Calculated properties

DFT-LDA predicts that Hf3Pt (Pm-3n) has a volume per atom of 18 Å³ per atom.
GGA-PBEsol predicts that HfIrNi (Cmcm, no. 63) has an electronic density of states near the Fermi level (within about 0.2 eV) of 0.703 states/eV per atom, a Voigt–Reuss–Hill shear modulus of 73.46 GPa, a modulus of elasticity (Hill average) of 198.3 GPa, a Poisson's ratio from the Hill-averaged bulk and shear moduli of 0.350, a longitudinal wave speed cL in a polycrystal of 4.537 km s⁻¹ and an isotropic aggregate VS of 2.179 km s⁻¹.
Experiment gives unstrained SiS2 (I-42d) a volume of 21.34 Å³/atom (diffraction). r²SCAN+D3(BJ) predicts that HP1-silicon disulfide (uniaxial strain ε = -3.6% along [001]) has a volume per atom of 22 Å³ per atom.
DFT-LDA gives CsSrH3 (Pm-3m, no. 221) (uniaxial strain ε = +2% along [001]) (remark: without LO-TO splitting) an ω_max(Γ) of 1141 cm^-1.
GGA-PBEsol predicts that CoPdB2 (Pmc21, no. 26) has a density ρ of 8.687 g/cm^3, a mean nearest-neighbor separation of 1.951 Å, a lattice parameter a of 3.021 Å, a b of 4.200 Å, a lattice parameter c of 5.635 Å and an average distance from the Pd site to its 7 nearest neighbors of 2.276 Å.
GFN1-xTB (tight binding) predicts that Ge2Si3C2 (R3m) (at 4.5 GPa) has a volume per atom of 16 Å³ per atom.
SevenNet-l3i5 (machine-learned potential) gives Ca3HfTiO7 (I4mm, no. 107) (remark: without LO-TO splitting) an ω_max(Γ) of 727 cm^-1.
WC predicts that Ag2AsOF5 (Imm2, no. 44) has a computed E_gap of 1.5 eV.
B1WC predicts that NiAg2Mn2O6 (R3, no. 146) has a computed E_gap of 2.6 eV.
GGA-PBEsol gives HfAu2 (I4/mmm) (at 6 GPa) a lowest ω_opt(Γ) (< 0 if imaginary) of 109.0 cm^-1.
mBJ gives PbZrO3 (Amm2) (+1.5% shear strain between [100] and [010]) a hole effective mass mh* harmonically averaged over directions of 0.713 mₑ.
HSE06 hybrid DFT predicts that Co4Pt3Mn2 (C2/m) has a computed E_gap of 0.0 eV.